Simulation summary

crystal	space group	system	functional	theoretical smallest direct gap [eV]	lab value
BaSr<sub>2</sub>O<sub>3</sub>	#164	-1% strain applied along the [0001] axis	HSE06@PBE	4.298	-
Pb<sub>2</sub>SSe	#129	-	GW (G0W0 from PBE)	0.603	PbS0.5Se0.5 (alloy, Fm-3m): band gap = 0.33 eV (300 K)
NaLaZr<sub>2</sub>O<sub>6</sub>	#44	shear strain of +5.4% between the [010] and [001] directions	DFT (PBE)	3.692	-
Mo<sub>2</sub>SSe<sub>3</sub>	-	two-dimensional structure, ε = +3% along the shortest lattice translation, zero transverse strain	GFN1-xTB (tight binding)	1.178	-
GeTe	-	two-dimensional structure	PBE+SOC	0.739	-
Si<sub>2</sub>P<sub>2</sub>O	#36	-	PBE+D4	1.424	-
ZnSnGe<sub>2</sub>O<sub>4</sub>	#8	-	HSE06@PBE	2.134	-
GaAs	-	-0.8% (001) biaxial strain	DFT (PBE)	0.194	unstrained GaAs (zincblende, F-43m): band gap = 1.4 eV